Task: estimate the PBEsol+DMFT result for monoclinic MnRh2SO8 (space group #10).
Answer: calculated energy gap 0.86 eV

Task: estimate the rev-vdW-DF2 result for trigonal SnSb4Te7 (space group #164) (remark: doubtful: the gap is so narrow that the bands may be crossed or inverted).
Answer: calculated E_g^dir 0.019 eV

Task: estimate the LDA result for orthorhombic Ta2W3Sn (space group #65).
Answer: density of states within about 0.2 eV of the Fermi energy 0.601 states/eV per atom

Q: What does r²SCANh give for AlN (space group Fm-3m) (-0.75% uniaxial strain along [001])?
A: The calculated E_g^dir is 7.441 eV.
When AlN (F-43m) is measured, the smallest direct gap is 5.93 eV (film, spectroscopic ellipsometry).